Computed values

formula, space group, case, method, result, expt.
PdNi3, R-3m, -, SCAN, net magnetic moment 0.67 μB per atom, "Ni0.75Pd0.25 (alloy, Fm-3m): saturation moment per atom = 0.59 μB"
cadmium silicon arsenide, I-42d, keeping the ZnSiAs2 lattice, MS2, hole mass (harmonic mean over directions) 0.234 m_e, -
CoNi2B3, Amm2, -, DFT (PBE), longest distance from Co to its first shell of neighbours 2.161 Å, -
Cu2ZnGeTe4, I-42m, (001) in-plane biaxial strain of +1.6%, PET-OMat-S (machine-learned potential), volume 28.4 Å³ per atom, -
alpha-aluminium sulphide, -, "+2% equibiaxial strain in (0001), other strain components zero", DFT (PBE), mean distance to the nearest neighbour 2.275 Å; shortest distance from S to its first shell of neighbours 2.251 Å; longest distance from S to its first shell of neighbours 2.491 Å, -
W2MoReSe8, P3m1, -, PBE+D3(BJ), density of states within about 0.4 eV of the Fermi level 0.253 states/eV per atom; spin polarisation near the Fermi level 10.54 %; largest spin moment on one atom 0.235 μB, -
GeSiN2O, P21, -, DFT (PBEsol), lattice constant a 5.373 Å; lattice constant b 4.988 Å; lattice constant c 5.389 Å; density 3.725 g/cm³; mean distance to the nearest neighbour 1.699 Å; β of the conventional cell 116.7 °, -
Nb3W3C5, Cm, (001) in-plane biaxial strain of -1.6%, DFT (PBEsol), density of states within about 0.4 eV of the Fermi level 0.432 states/eV per atom, -
Ti4W3IrSi8, Pm, external pressure of 8 GPa, DFT (PBEsol), density of states within about 0.4 eV of the Fermi level 0.601 states/eV per atom, -
alpha-tungsten, -, -, DFT (LDA), elastic constant C44 154.2 GPa, C44 = 153 GPa (single crystal)
alpha-cesium chloride, Pm-3m, -, MS2, volume 35.3 Å³ per atom, volume = 35.04 Å³/atom (diffraction)
ordered InP0.6As0.4, Cm, -1.2% strain applied along the [010] axis, DFT (r2SCAN), "energy relative to the unstrained cell 1.069 meV/atom; uniaxial stress, positive in tension -1.069 GPa", -